Simulation summary

[HSE06@PBE] BaSeS (Cc, monoclinic), (010) surface plane, 7.4-Å-thick slab: electron affinity χ = 2.39 eV
[DFT-r2SCAN] TaWO4 (Cmmm): density of states within about 0.4 eV of the Fermi energy = 0.406 states/eV per atom
[DFT-PBE] D019 Ti3Sn (P63/mmc, hexagonal), (0001) surface plane, 7.0-Å-thick slab: density of states within about 0.2 eV of the Fermi energy = 2.010 states/eV per atom
[DFT-PBEsol] In4AlP5 (R3m): K0 = 70 GPa
[DFT-PBE] VWC (Pmn21): enthalpy of formation = -0.36 eV atom⁻¹
[DFT-PBEsol] GaAl2N3 (Cm, monoclinic), germanium-on-aluminum substitution (site 2 of 4), substituted fraction x = 1/8 (remark: doubtful: it includes the strain energy of another functional's geometry): energy of substitution = 4.54 eV
[DFT-PBE] wurtzite ZnTe, (11-20) surface plane, 10.7-Å-thick slab: computed lowest direct bandgap = 2.005 eV [lab value: ZnTe (P63mc): optical gap 3.13 eV (nanostructure, 1.5 nm, (11-20) face, UV-Vis absorption)]
[MACE-MPA-0 (machine-learned potential)] Sc8AlInN10 (P-1, triclinic): Hill-averaged shear modulus GH = 141.0 GPa, E_VRH = 342.2 GPa, highest Gamma-point phonon wavenumber of the calculated cell = 627.6 1/cm, ΔH_mix relative to Sc4InN5 (C2/m) and Sc4AlN5 (C2/m) = 4.738 meV atom⁻¹, isotropic Poisson ratio (VRH) = 0.213, aggregate compressional wave velocity VP = 9.066 km/s
[PET-OMat-S (machine-learned potential)] SiGe (P3m1), neutral Ge vacancy (next to 1 Ge and 3 Si), 32-atom cell, Ge-rich: formation energy E_f = 3.13 eV
[DFT-HSE06] HgZn5SeTe5 (P3m1, trigonal), gallium-on-zinc substitution (site 2 of 5), substituted fraction x = 1/15 (remark: doubtful): net magnetic moment of the simulation cell (spin only) = 0.500 Bohr magnetons, largest atomic spin magnetic moment = 0.125 Bohr magnetons
[DFT-r2SCAN] Co2NiSi6 (Immm), neutral Co-on-Ni antisite, 36-atom cell, from the pure elements: formation energy E_f = 0.14 eV
[PBE+rVV10L] PbGe3 (P-4m2, tetragonal), neutral germanium-site vacancy (next to 2 Ge and 2 Pb), Ge-rich limit, 32-atom supercell (remark: doubtful: it includes the strain energy of another functional's geometry): formation energy E_f = 0.73 eV
[SevenNet-0 (machine-learned potential)] Ba2Pd4BiAs3 (I4mm): K0 = 35 GPa
[DFT-PBE] WSSe (P-3m1), sheet, 1 layer (remark: doubtful): IP = 5.74 eV
[PET-OMAD-S (machine-learned potential)] CdSiCS (P3m1, trigonal), (11-20) surface plane, 6.7-Å-thick slab: surface energy σ = 0.55 J/m2
[r²SCAN+rVV10] Nb2CAs MAX phase (P63/mmc, hexagonal), neutral niobium-site vacancy, supercell of 32 atoms: density of states within about 0.4 eV of the Fermi energy = 0.277 states/eV per atom
[RPBE+D3(BJ)] ZnCl2 (R-3m, rhombohedral), ultrathin sheet, 4-layer slab: electron affinity χ = 3.34 eV
[DFT-r2SCAN] HfPtS2Se2 (Pm, monoclinic) (remark: doubtful: it includes the strain energy of another functional's geometry): enthalpy of formation = -0.99 eV atom⁻¹
[vdW-DF2] NaCl-type HfC: computed electronic band gap = 0.00 eV
[DFT-PBEsol] Al2SnO5 (Cmcm, orthorhombic): mass density = 4.757 g/cm³, mean nearest-neighbor separation = 1.885 Å, length of lattice vector a = 3.651 Å, cell length b = 9.611 Å, c lattice constant = 10.05 Å, Sn–neighbour distance averaged over the 6 closest atoms = 2.067 Å
[HSE06@PBE] Sn2S3Se (Pmn21), sheet, 2 layers: computed lowest direct bandgap = 1.696 eV
[DFT-r2SCAN] La3Pt3In2Ga (Amm2): mass density = 10.31 g/cm³, mean nearest-neighbor separation = 2.889 Å, length of lattice vector a = 4.138 Å, cell length b = 13.33 Å, c lattice constant = 7.597 Å, In–neighbour distance averaged over the 12 closest atoms = 3.224 Å
[DFT-PBE] MnZnTe2 (R3m), (11-20) surface, 6.5 Å film (remark: not the ground state): largest atomic spin magnetic moment = 4.556 Bohr magnetons
[DFT-r2SCAN] ordered Ge0.7Si0.3 (Cm, monoclinic), neutral germanium-site vacancy (site 1 of 7), supercell of 30 atoms (remark: doubtful): net magnetic moment of the simulation cell (spin only) = 0.257 Bohr magnetons, largest atomic spin magnetic moment = 0.058 Bohr magnetons